NaAlH4 (space group I41/a) / r²SCAN / volume 11.1 Å³ per atom; vs observed: volume = 11.92 Å³/atom (diffraction)
MoSSe (space group P6̄m2, hexagonal), biaxial ε∥ = -2.25%, (0001) plane / PBE+D3(BJ) / volume 17.7 Å³ per atom
Mn2CoNiAs2 (space group R3m), at 6 GPa / PBEsol / volume 13.3 Å³ per atom
NbN (space group Fm3̄m, cubic) / SCAN / volume 10.6 Å³ per atom; vs observed: volume = 10.47 Å³/atom (diffraction)